Calculated properties

Compound  Space group  Method  Bandgap calculated with the HSE06 hybrid functional [eV]  observed
tetragonal Cu$_{2}$Ca$_{3}$O$_{4}$Cl$_{2}$  I4/mmm  HSE06  2.71  band gap = 1.4 eV (single crystal, 77 K, scanning tunnelling spectroscopy)
FeNbI6  P-31m  HSE06  0.88  -
cubic ZnCu$_{2}$O$_{4}$  Fd$\bar{3}$m  HSE06  1.61  -
Ca3Fe2O6  I4/mmm  HSE06  3.40  -
orthorhombic NiAgF$_{3}$  Cmcm  HSE06  3.72  -
rhombohedral TaCrMn$_{2}$O$_{6}$  R3  HSE06  3.85  -
tetragonal TiCsO$_{2}$  I$\bar{4}$  HSE06  1.23  -
monoclinic FeNiCs$_{2}$O$_{4}$  Cm  HSE06  2.95  -